rhombohedral Bi2GeS4 in R-3m / r2SCAN and r2SCAN+rVV10 (remark: has imaginary modes) / optical dielectric constant: 14.2 / index of refraction (n): 3.77 / birefringence: 0.935 / reflectivity below the band gap: 0.338 / electronic polarizability αe: 33.1 Å³ per formula unit / maximum polar LO phonon wavenumber: 269 1/cm
Cu3PS4 in Pmn21 / HSE06 / optical dielectric constant: 7.17 / index of refraction (n): 2.68 / birefringence: 0.072 / reflectivity below the band gap: 0.208 / electronic polarizability αe: 22.0 Å³ per formula unit
orthorhombic Sn2CaO3 in Pnma / r2SCAN and r2SCAN+rVV10 / optical dielectric constant: 5.55 / vibrational part of the static dielectric constant: 5.36 / index of refraction (n): 2.36 / birefringence: 0.083 / reflectivity below the band gap: 0.163 / electronic polarizability αe: 15.5 Å³ per formula unit
ZnIn2S4 in P63mc / HSE06 / optical dielectric constant: 6.20 / index of refraction (n): 2.49 / birefringence: 0.044 / reflectivity below the band gap: 0.182 / electronic polarizability αe: 24.1 Å³ per formula unit; vs observed: ZnIn2S4 (R3m): refractive index = 2.5 (single crystal, at 480 nm, interference fringes at 10 micrometre wavelength); ZnIn2S4 (phase not stated): electronic permittivity = 6 (in the basal plane, 300 K, uniaxial (non-spinel) modification, infrared)